Calculated properties

Formula, Space group, System, Theory, Remark, Result, measured
L10 MnIr, P4/mmm, +1.2% biaxial strain in the (110) plane, DFT (PBE), -, volume 13.5 Å³ per atom, unstrained MnIr (P4/mmm): volume 13.53 Å³/atom (diffraction)
ordered WS₁.₇₅Se₀.₂₅, P3m1, +2.4% biaxial strain in the (0001) plane, PBE+D3(BJ), -, "energy relative to the unstrained cell 17.79 meV/atom; mean in-plane stress, positive in tension 6.440 GPa", -
B2 cesium chloride, -, -, vdW-DF-C09, -, computed band gap 5.41 eV, "band gap 8.3 eV (CsCl type, mostly low-temperature values)"
rhombohedral Al4C3, R-3m, -1.2% uniaxial strain along [1-100], revPBE+D3(BJ), doubtful, mean electron effective mass 0.33 electron masses, -
Na₃SI, Pm-3m, started as Pm-3m, PW91, -, formation energy -1.19 eV per atom, -
CrYB₂, P6₃/mmc, -, DFT (PBE), -, formation energy -0.24 eV per atom, -
ordered Sc₀.₂₅Al₀.₇₅N, Pm, -, DFT (PBE), -, mean distance from the Sc site to its 4 nearest neighbours 2.071 Å, -
hexagonal lanthanum oxysulfide, -, -1.2% biaxial strain in the (11-20) plane, HSE06@PBE, -, computed band gap 4.28 eV, -
In₂ScYN₄, Cm, -, DFT (r2SCAN), -, formation energy -1.01 eV per atom, -
SnSiGe, Cm, +1.6% biaxial strain in the (100) plane, DFT (PBE), -, lowest optical phonon at the zone centre (negative if imaginary) 61.22 cm⁻¹, -
Ga₂LiRu, Fm-3m, -, WC, -, density of states within about 0.2 eV of the Fermi level 0.409 states/eV per atom; mean Fermi velocity 7.193 10⁵ m/s, -
NaCl-type tin monoselenide, -, -, DFT (PBE), -, shear modulus (Hill average) 29.74 GPa; Young's modulus (Hill average) 74.22 GPa; elastic constant C11 124.8 GPa; elastic constant C12 11.27 GPa; elastic constant C44 18.70 GPa; Poisson's ratio (Hill average) 0.248, "SnSe (Pnma): Young's modulus 26.4 GPa (ultrasonic pulse echo); SnSe (α, Pnma): shear modulus 16 GPa, Poisson's ratio 0.22"
Zn2SeTe, R3m, -, DFT (r2SCAN), -, volume 25.6 Å³ per atom, -
ZnSbBiO, P4/nmm, at 3 GPa, DFT (r2SCAN), -, density of states within about 0.2 eV of the Fermi level 0.265 states/eV per atom, -
Co₂NiB, Pnma, +0.75% biaxial strain in the (001) plane, DFT (PBEsol), -, longest distance from Ni to its first shell of neighbours 2.035 Å; strain normal to the (001) plane -0.823 %, -
Hf2SeTe3, P3m1, -, DFT (r2SCAN), doubtful: the gap is so narrow that the bands may be crossed or inverted, computed band gap 0.06 eV, -
ruthenium diphosphide (RuP₂), Pnnm, on the lattice of FeP2, DFT (r2SCAN), -, bulk modulus 374 GPa, -
Mn₃Mg₂LiO₈, R3m, -1.2% biaxial strain in the (0001) plane, CHGNet 0.3.0 (machine-learned potential), -, "energy relative to the unstrained cell 1.619 meV/atom; mean in-plane stress, positive in tension -2.070 GPa", -
nickel(II) oxide (NiO), R-3m, -, MACE-MPA-0 (machine-learned potential), -, bulk modulus 199 GPa, "bulk modulus 203 GPa (powder, synchrotron x-ray diffraction to 8 GPa)"
Ti₂PbCaO₆, P4/mmm, -, DFT (PBEsol), -, computed band gap 1.90 eV, -
Mn₂SbBi, P-6m2, -, DFT (PBEsol), doubtful: it includes the strain energy of another functional's geometry, formation energy 0.16 eV per atom, -
M-type lutetium tantalate, -, -, PET-OMAD-S (machine-learned potential), -, volume 11.8 Å³ per atom, LuTaO4 (P2/c): volume 11.92 Å³/atom (diffraction)
Ti₅HfN₆, C2/m, -0.8% uniaxial strain along [100], DFT (PBEsol), -, longest distance from N to its first shell of neighbours 2.178 Å; mean transverse strain 0.193 %, -
high tridymite (silica), -, +1.5% shear strain between [0001] and [1-100], Vashishta (force field), -, energy relative to the unstrained cell 0.252 meV/atom; shear stress 0.314 GPa, -